MnO₂ (manganese(IV) oxide) (P4₂nm, tetragonal), +1.5% biaxial strain in the (001) plane by PET-OMat-S (machine-learned potential) -> average volume per atom 10.0 A^3/atom; vs expt.: unstrained MnO2 (P42/mnm): volume 9.24 Å³/atom (diffraction)
hafnium aluminum carbide Hf₃AlC (Pm-3m, cubic) by SevenNet-0 (machine-learned potential) -> longitudinal wave velocity of the polycrystalline aggregate 4.247 km s⁻¹, transverse acoustic velocity v_T in polycrystalline form 2.070 km s⁻¹, elastic Debye temperature θ_D 263.8 K
Ta-Nb-W-Al compound TaNb₂W₄Al (P4/mmm, tetragonal), +1.2% biaxial strain in the (110) plane by r2SCAN meta-GGA -> strain perpendicular to the (110) plane -1.274 %
palladium nickel platinum silicide PdNi₃Pt₂Si₂ (Pm, monoclinic) by PET-OMat-S (machine-learned potential) -> average volume per atom 12.9 A^3/atom
ordered ReS₀.₂₅Te₁.₇₅ (Cm, monoclinic) by r2SCAN meta-GGA (remark: doubtful: it includes the strain energy of another functional's geometry) -> formation energy per atom 0.01 eV atom⁻¹
ZrSiC₂ (P3m1, trigonal), +3% uniaxial strain along [1-100] by PET-MAD-S 1.6 (machine-learned potential) -> elastic strain energy 9.438 meV/atom, axial stress under uniaxial loading (tensile positive) 7.379 GPa
Co-Pd compound CoPd (P3m1, trigonal) by DFT (PBE) -> average volume per atom 13.4 A^3/atom
Fe-Co-Ni compound Fe₂CoNi (Pmm2, orthorhombic) by SevenNet-0 (machine-learned potential) -> average volume per atom 11.4 A^3/atom
ZrCrN2 (P4/mmm) by DFT-LDA -> average volume per atom 10.3 A^3/atom
SnSi4Ge5 (Cm), +1.6% uniaxial strain along [001] by DFT (PBEsol) -> lattice parameter a 13.28 Å, cell parameter along the b axis 3.994 Å, unit-cell edge length c 9.957 Å, mass density 4.309 g/cm3, average nearest-neighbor distance ⟨d_NN⟩ 2.430 Å, minimum first-shell distance around Ge 2.396 Å
Ni-Pd-Cu-Sn compound Ni₄PdCuSn₂ (R-3m, rhombohedral) by PET-OMat-S (machine-learned potential) -> formation energy per atom -0.19 eV atom⁻¹
GePb3C6 (R3m) by r2SCAN+rVV10 -> average DOS within approximately ±0.2 eV of the Fermi level 0.181 states/eV per atom
Mn-Fe-Ni compound Mn₃Fe₃Ni₄ (P4/mmm, tetragonal) by PET-OMat-S (machine-learned potential) -> softest optical mode frequency at q = 0 (negative if unstable) 69.74 cm^-1
Y-Pt compound YPt₂ (Fd-3m, cubic) by CHGNet 0.3.0 (machine-learned potential) -> softest optical mode frequency at q = 0 (negative if unstable) -38.94 cm^-1
CsI (Fm-3m), +1.5% biaxial strain in the (001) plane by DFT (PBEsol) -> elastic strain energy 1.771 meV/atom, mean biaxial stress (tension positive) 0.358 GPa
MgB2H8 (P-3m1) by PBE+D3(BJ) (remark: doubtful) -> unit-cell edge length c 5.667 Å